Simulation summary

At the mBJ level, Sc5AlIn2N8 (space group P2) (-1.5% biaxial strain in the (001) plane) (remark: doubtful) shows a me* of 0.57 mₑ. According to rSCAN, TiGeO4 (space group F-43m) (pressure: 6 GPa) has an atomic volume of 22 Å3/atom. At the PBEsol level, VSi (space group Fm-3m) shows a Fermi-level density of states of 0.950 states/eV per atom and a mean carrier speed at the Fermi energy of 3.731 10⁵ m/s. At the MACE-MPA-0 (machine-learned potential) level, NbCu5 (space group R-3c) shows a Hill shear modulus of 39.06 GPa, a Young's modulus E in the Hill approximation of 107.8 GPa, a single-crystal elastic constant C11 of 232.7 GPa, a single-crystal elastic constant C12 of 142.3 GPa, a single-crystal elastic constant C13 of 98.02 GPa and a single-crystal elastic constant C33 of 219.0 GPa. According to PBEsol, Mn3Se2 (space group P4mm) (shear strain of +6.75% between the [100] and [001] directions) has a total magnetic moment per atom of 1.2 μ_B/atom. According to LDA, RbPbI2Br (space group Pmmm) has a maximum distance from Rb to its first-shell neighbors of 4.362 angstrom. At the PET-OMat-S+D3(BJ) (machine-learned potential) level, 2H-BaMnO3 (space group P63/mmc) (remark: not the ground state) shows an atomic volume of 14 Å3/atom. As measured, BaMnO3 (P63/mmc) has a volume of 13.54 Å³/atom (diffraction). At the MACE-MPA-0 (machine-learned potential) level, InAg7O4 (space group C2/m) shows a Hill shear modulus of 1.58 GPa, a Young's modulus E in the Hill approximation of 4.69 GPa, a polycrystalline Poisson's ratio ν (Hill average) of 0.481, a longitudinal sound speed in the polycrystalline material of 2.530 km s⁻¹, an isotropic aggregate VS of 0.483 km s⁻¹ and a θD from elastic constants of 61.56 K. According to rVV10, B1 indium(III) nitride has a density of states within about 0.2 eV of the Fermi energy of 0.042 states/eV per atom and an energy difference ΔE with respect to the wurtzite phase of 220.4 meV per atom. At the PBE0@PBE level, In6GaAlP8 (space group Pm) shows a calculated electronic band gap of 2.2 eV. According to MACE-MPA-0 (machine-learned potential), MgCdZn2S4 (space group P3m1) (remark: without LO-TO splitting) has a highest phonon wavenumber at q = 0 (without LO–TO splitting) of 351 1/cm. At the MACE-MPA-0 (machine-learned potential) level, La2FeAlO6 (space group R-3) (remark: without LO-TO splitting) shows a highest phonon wavenumber at q = 0 (without LO–TO splitting) of 586 1/cm. At the GFN1-xTB (tight binding) level, bismuth monotelluride (space group P-3m1) shows a single-crystal elastic constant C44 of 58.13 GPa and a polycrystalline Poisson's ratio ν (Hill average) of 0.333. According to MACE-MPA-0 (machine-learned potential), zinc-blende cadmium selenide (-1% isotropic strain within the (001) plane) (remark: without LO-TO splitting) has a highest phonon wavenumber at q = 0 (without LO–TO splitting) of 150 1/cm. As measured, unstrained CdSe (zincblende, F-43m) has a zone-centre TO phonon of 169 cm⁻¹ (300 K). At the HSE06@PBE level, trirutile zinc tantalate shows a calculated electronic band gap of 4.7 eV. Measurements on ZnTa2O6 (Pbcn) find a band gap of 4.36 eV. According to r2SCAN, Na2BiSbO6 (space group R3) (-1% isotropic strain within the (0001) plane) has a me* of 0.46 mₑ. According to rigid-ion Morse (force field), BaSrZr2O6 (space group P4/mmm) has an energy per atom referenced to the Fm-3m structure of -1.76 meV per atom. According to GW (G₀W₀@PBE), ScAlN2 (space group P4/mmm) has a calculated minimum vertical band gap of 1.640 eV. According to PBE+D3(BJ), LiSbF2Br2 (space group P4mm) has a me* of 0.29 mₑ. At the LDA level, AlGaP2 (space group P3m1) shows a direction-averaged hole mass mh (harmonic mean) of 0.310 mₑ. According to PBE, murdochite-type Ni6MnO8 (space group Fm-3m) (-0.5% uniaxial strain along [110]) (remark: not the ground state) has an atomic volume of 10 Å3/atom. Measurements on unstrained Ni6MnO8 (Fm-3m) find a volume of 9.60 Å³/atom (diffraction). According to mBJ, PbCdTe2 (space group P3m1) (at 1.5 GPa) has a direction-averaged hole mass mh (harmonic mean) of 0.443 mₑ. At the MACE-MPA-0 (machine-learned potential) level, magnesium metasilicate (space group R32) shows a Hill shear modulus of 117.1 GPa, a Young's modulus E in the Hill approximation of 295.1 GPa, a single-crystal elastic constant C11 of 355.7 GPa, a single-crystal elastic constant C12 of 151.6 GPa, a single-crystal elastic constant C13 of 101.7 GPa and a single-crystal elastic constant C33 of 426.0 GPa. In the lab, MgSiO3 (Pnma) shows a shear modulus of 177 GPa (Brillouin scattering). In the lab, MgSiO3 (phase not stated) shows a Young's modulus of 90 GPa (ceramic). According to rev-vdW-DF2, WMoSTe3 (space group P3m1) has a lattice parameter a of 3.441 angstrom, a cell length c of 13.62 angstrom, a mass per unit volume of 8.264 g/cm^3 and a mean distance to the closest neighbouring atom of 2.636 angstrom.